* K5AgSe3 in P-62m, -0.75% biaxial strain in the (0001) plane: DFT (PBEsol) lowest zone-center optical phonon frequency (negative if imaginary) 14.33 1/cm
* zinc-blende GeSi, (110) biaxial strain, ε = +1.2%: PET-MAD-S 1.6 (machine-learned potential) lowest zone-center optical phonon frequency (negative if imaginary) 399.9 1/cm
* SnSi3 in P-4m2: GFN1-xTB (tight binding) lowest zone-center optical phonon frequency (negative if imaginary) 73.18 1/cm
* hexagonal Br2ClK3 in P-6m2, constrained to the Tl3ClBr2 lattice: DFT (PBEsol) lowest zone-center optical phonon frequency (negative if imaginary) 47.16 1/cm
* Si2GeSn in P3m1, -1% biaxial strain in the (0001) plane: DFT (PBE) lowest zone-center optical phonon frequency (negative if imaginary) 56.92 1/cm
* tetragonal Au2Sc in I4/mmm: DFT (PBEsol) lowest zone-center optical phonon frequency (negative if imaginary) 98.24 1/cm
* trigonal AsGaIn2N2 in P3m1: PET-OMat-S (machine-learned potential) lowest zone-center optical phonon frequency (negative if imaginary) 28.64 1/cm
* HfSiO4 in Cmmm, +2.4% biaxial strain in the (001) plane: AM05 lowest zone-center optical phonon frequency (negative if imaginary) 172.9 1/cm
* InNbO4 in Cmmm: DFT (PBE) lowest zone-center optical phonon frequency (negative if imaginary) -114.6 1/cm
* trigonal Al2O6SnSr in P-3m1: MACE-MPA-0 (machine-learned potential) lowest zone-center optical phonon frequency (negative if imaginary) 89.49 1/cm
* 4H-SiC in P63mc, +2% uniaxial strain along [0001]: DFT (r2SCAN) lowest zone-center optical phonon frequency (negative if imaginary) 199.4 1/cm, mean electronic dielectric constant ε∞ 6.681, long-wavelength refractive index n∞ averaged over polarisation directions 2.585, birefringence (ne − no) 0.082; vs experiment: SiC (4-layer polytype, P63mc): size of the birefringence = 0.0543 (doped, at 584 nm, interference fringes in a prism); unstrained SiC (4H, P63mc): electronic permittivity = 6.78 (along c), refractive index = 2.712
* rhombohedral carbon in R-3m, (0001) biaxial strain, ε = +1%: rev-vdW-DF2 lowest zone-center optical phonon frequency (negative if imaginary) 11.43 1/cm